formula; symmetry; system; method; remark; result; measured
orthorhombic PbCl2; -; -; SCAN; -; hole effective mass (harmonic mean over directions) 2.014 m0; -
GeTiO4; Cmmm, no. 65; on the lattice of GeSiO4; PW91; -; hole effective mass (harmonic mean over directions) 1.444 m0; -
MgScGaO4; R3m, no. 160; -1.6% biaxial strain in the (0001) plane; LDA; doubtful; hole effective mass (harmonic mean over directions) 1.462 m0; -
LaTeCl; P4/nmm, no. 129; -1.2% uniaxial strain along [110]; PBEsol; -; "hole effective mass (harmonic mean over directions) 0.470 m0; strain energy 1.358 meV atom⁻¹; uniaxial stress σ (positive in tension) -1.291 GPa"; -
orthorhombic GeS; Pnma; +3% biaxial strain in the (100) plane; rev-vdW-DF2; -; "hole effective mass (harmonic mean over directions) 0.550 m0; strain energy 10.27 meV atom⁻¹; average of the two in-plane principal stresses (tension taken as positive) 2.536 GPa"; unstrained GeS (orthorhombic layered, Pnma): hole mass = 2.44 m_e (along c, 77 K, ARPES)
ordered Ta1.5Nb0.5O5; Pmm2, no. 25; +2% biaxial strain in the (100) plane, other dimensions held; PBE; -; "hole effective mass (harmonic mean over directions) 1.937 m0; strain energy 12.84 meV atom⁻¹; average of the two in-plane principal stresses (tension taken as positive) 7.561 GPa"; -
ordered In0.5Ga0.5S; P-6m2, no. 187; -; LDA; -; hole effective mass (harmonic mean over directions) 0.288 m0; -
ordered Na0.5Li0.5NbO3; R3, no. 146; +3.6% biaxial strain in the (0001) plane; mBJ; doubtful; hole effective mass (harmonic mean over directions) 3.797 m0; -
Zn2InAl3O8; Cm; -4.5% biaxial strain in the (100) plane; PBE; doubtful; hole effective mass (harmonic mean over directions) 1.793 m0; -
defect chalcopyrite HgGa2Se4; -; -1% biaxial strain in the (110) plane; PBEsol; -; "hole effective mass (harmonic mean over directions) 0.208 m0; strain energy 1.358 meV atom⁻¹; average of the two in-plane principal stresses (tension taken as positive) -0.766 GPa"; -
PbSiS4; I-4, no. 82; -; PBEsol; -; hole effective mass (harmonic mean over directions) 0.615 m0; -
NaBaHfBiO6; F-43m, no. 216; -; r2SCAN; doubtful; hole effective mass (harmonic mean over directions) 1.436 m0; -
Zn2Ge2AsP3; C2; at 3 GPa; r2SCAN; -; hole effective mass (harmonic mean over directions) 0.217 m0; -
Al2Te3; R3, no. 146; +4.5% shear strain between [1-100] and [0001]; PBE; doubtful; hole effective mass (harmonic mean over directions) 0.484 m0; -
MgTiSe3; P4mm, no. 99; -; rev-vdW-DF2; doubtful; hole effective mass (harmonic mean over directions) 0.699 m0; -
Ca2H3PO6; P-62m; -; r2SCAN; doubtful; hole effective mass (harmonic mean over directions) 1.738 m0; -